When a sheet of In2SiS3 in P-1 (2 layers) is calculated with HISS, the theoretical lowest direct band-gap energy E_dir is 2.750 eV and the orientationally averaged effective hole mass (harmonic average) is 1.021 m_0.

We ran HISS on a (100)-oriented AsCaMgSbSr surface in #36 (d_slab = 9.0 Å) and found that its theoretical lowest direct band-gap energy E_dir is 1.322 eV.

When a (100)-oriented barium zincate surface in #62 (d_slab = 11.9 Å) is calculated with HISS+SOC, the theoretical lowest direct band-gap energy E_dir is 2.955 eV.

When Cl3IPdRb2 in #38 is calculated with sX-LDA, the theoretical lowest direct band-gap energy E_dir is 2.001 eV.

We ran HISS+SOC on a (010)-oriented BiIn3S6 surface in #11 (d_slab = 7.7 Å) and found that its theoretical lowest direct band-gap energy E_dir is 2.568 eV.

We ran DFT (LDA) on a free-standing 2D crystal of ordered MoSe1.5Te0.5 in #10 (3-layer) and found that its theoretical lowest direct band-gap energy E_dir is 1.147 eV. Measurements on MoSe1.5Te0.5 (alloy, P63/mmc) find an optical gap of 1.42 eV (1 layer, photoluminescence peak).

When Li2O in Fm-3m is calculated with DFT-HSE06, the theoretical lowest direct band-gap energy E_dir is 7.193 eV.

When a free-standing 2D crystal of AsSe2 in #5 (2-layer) is calculated with HSE03, the theoretical lowest direct band-gap energy E_dir is 2.244 eV.